When trigonal GaBAs₂ (P3m1, trigonal) (-1.2% (0001) biaxial strain) is calculated with GGA-PBEsol (remark: without LO-TO splitting), the highest-frequency Γ mode without LO–TO splitting is 629 cm^-1.

When rhombohedral SrThBr₆ (R-3, rhombohedral) (ε_biax = +2% in the (0001) plane, all other strains zero) is calculated with GGA-PBEsol (remark: without LO-TO splitting), the highest-frequency Γ mode without LO–TO splitting is 185 cm^-1.

When Mg2BeCd3Te6 (P3m1) is calculated with GGA-PBEsol, the E_f is -0.47 eV atom⁻¹.

We ran r2SCAN+rVV10 on tetragonal CeFeGe₃ (I4mm, tetragonal) (under 2.5 GPa) and found that its calculated band gap is 0.00 eV. Measurements on CeFeGe3 (BaNiSn3 type, I4mm) at ambient pressure find a band gap of 0 eV (a metal, no gap).

We ran r2SCAN+rVV10 on monoclinic In₅GaAs₂Sb₄ (C2, monoclinic) (+4.5% (001) biaxial strain) and found that its cell volume per atom is 32.9 Å³ per atom.

We ran DSH on La3YIn4S12 (Pm) and found that its calculated band gap is 2.83 eV.

When orthorhombic Ru₂PtCu₂Al₃ (Cmm2, orthorhombic) is calculated with PET-MAD-S 1.6 (machine-learned potential) (remark: without LO-TO splitting), the highest-frequency Γ mode without LO–TO splitting is 453 cm^-1.

When BaTe (Pm-3m) (at 1.5 GPa) is calculated with r2SCAN+D3(BJ), the cell volume per atom is 36.2 Å³ per atom. In the lab, BaTe (Fm-3m) at ambient pressure shows a volume of 42.62 Å³/atom (diffraction).

When CoIrPt8 (P4/m) is calculated with SevenNet-0 (machine-learned potential), the E_f is 0.02 eV atom⁻¹.

We ran GGA-PBEsol on orthorhombic Mg₃Hf₂TiIr₃Ga₃ (Imm2, orthorhombic) (+3.6% (001) biaxial strain) (remark: without LO-TO splitting) and found that its highest-frequency Γ mode without LO–TO splitting is 348 cm^-1.

We ran r²SCAN on monoclinic AuInTe₄ (C2/m, monoclinic) (+3% (001) biaxial strain) and found that its calculated band gap is 0.00 eV.

We ran GGA-PBEsol on Y3ScC2S2 (P3m1) (remark: without LO-TO splitting) and found that its highest-frequency Γ mode without LO–TO splitting is 552 cm^-1.

When orthorhombic In₃PAs₂ (Pmm2, orthorhombic) is calculated with r²SCAN, the crystal density is 5.278 g/cm³, the mean nearest-neighbor separation is 2.598 angstrom, the a-axis length is 4.272 angstrom, the b lattice parameter is 12.82 angstrom, the lattice parameter c is 6.034 angstrom and the mean bond length between the In site and its 4 nearest neighbours is 2.616 angstrom.

We ran SevenNet-0+D3(BJ) (machine-learned potential) on hexagonal YTeH (P-6m2, hexagonal) and found that its bulk elastic modulus is 70 GPa.

We ran PBEsol+D3(BJ) on 4H-carborundum (P6₃mc, hexagonal) (-1.2% (0001) biaxial strain) and found that its E_strained − E_unstrained is 6.369 meV atom⁻¹ and its half-trace of the in-plane stress tensor (compression negative) is -7.750 GPa.

We ran B3LYP on In3GaAlN5 (R3m) (+3% biaxial strain in the (10-10) plane, other dimensions held) and found that its calculated lowest direct band-gap energy E_dir is 1.210 eV, its E_strained − E_unstrained is 26.90 meV atom⁻¹ and its half-trace of the in-plane stress tensor (compression negative) is 9.575 GPa.

We ran HSE on rhombohedral SnGeSb₂Se₅ (R3m, rhombohedral) and found that its calculated lowest direct band-gap energy E_dir is 0.204 eV.

We ran MACE-MPA-0+D3(BJ) (machine-learned potential) on triclinic RhO₂F₆ (P-1, triclinic) and found that its lowest optical phonon frequency at Γ (imaginary shown as negative) is 45.49 cm^-1.

When Zn2OCl2 (P-3m1) is calculated with TASK, the electron band mass is 0.38 mₑ.

When monoclinic wolframite-type cupric tungstate (+3% (010) biaxial strain) is calculated with HSE (remark: not the ground state; without LO-TO splitting), the highest-frequency Γ mode without LO–TO splitting is 959 cm^-1. Measurements on unstrained CuWO4 (P-1) find a highest zone-centre phonon of 905.9 cm⁻¹ (single crystal, Raman scattering).

When rhombohedral TiV₂MoS₆ (R3, rhombohedral) is calculated with HSE, the E_f is -0.98 eV atom⁻¹.

We ran mBEEF on tetragonal CdVPd₂ (P4/mmm, tetragonal) and found that its E_f is -0.31 eV atom⁻¹.

We ran GFN1-xTB (tight binding) on Bi4Se2S (R-3m) and found that its cell volume per atom is 26.5 Å³ per atom.

When tetragonal Cu₃ZnAl₂ (P4/mmm, tetragonal) is calculated with MACE-MPA-0 (machine-learned potential), the C11 is 111.9 GPa, the C12 is 112.8 GPa, the C13 is 113.3 GPa, the C33 is 140.8 GPa and the C44 is 75.98 GPa.

We ran GGA-PBEsol on rhombohedral Ca₂OS (R-3m, rhombohedral) and found that its hole effective mass (harmonic mean over directions) is 0.583 mₑ, its Hill-averaged shear modulus G_H is 49.37 GPa, its Hill Young's modulus E_H is 122.9 GPa, its C11 is 136.2 GPa and its C12 is 55.77 GPa.

We ran GGA-PBEsol on rhombohedral VFe₄AlPb₂ (R-3m, rhombohedral) and found that its lowest optical phonon frequency at Γ (imaginary shown as negative) is 83.77 cm^-1.

When orthorhombic Rh₂Ni₂Mg₃In (Fmmm, orthorhombic) (-3% (100) biaxial strain) is calculated with PET-MAD-S 1.6 (machine-learned potential) (remark: without LO-TO splitting), the highest-frequency Γ mode without LO–TO splitting is 362 cm^-1.

We ran GGA-PBEsol on tetragonal BaO2 (I4/mmm) and found that its lowest optical phonon frequency at Γ (imaginary shown as negative) is 162.8 cm^-1, its average ε_∞ is 3.670, its long-wavelength index of refraction (isotropic average) is 1.916 and its extraordinary minus ordinary refractive index is 0.078. As measured, BaO2 (I4/mmm) has a refractive index of 1.775 (at 589 nm, middle principal value).

When monoclinic ordered Sr₀.₅Ba₀.₅O₂ (C2, monoclinic) (constrained to the SrCaO₄ lattice) is calculated with HSE, the calculated band gap is 4.30 eV.

When Ga4NP2As (Cm) (+2.4% biaxial strain in the (001) plane, other dimensions held) is calculated with r²SCAN, the lowest optical phonon frequency at Γ (imaginary shown as negative) is 73.90 cm^-1.

When trigonal HfPt₃S₈ (P-3m1, trigonal) (constrained to the TiPt₃S₈ lattice) is calculated with rVV10 (remark: without LO-TO splitting), the highest-frequency Γ mode without LO–TO splitting is 330 cm^-1.

We ran GGA-PBEsol on tetragonal ScY₂AlN₄ (I-4, tetragonal) and found that its crystal density is 4.285 g/cm³, its mean nearest-neighbor separation is 2.039 angstrom, its a-axis length is 4.969 angstrom, its lattice parameter c is 9.598 angstrom and its mean bond length between the Y site and its 4 nearest neighbours is 2.250 angstrom.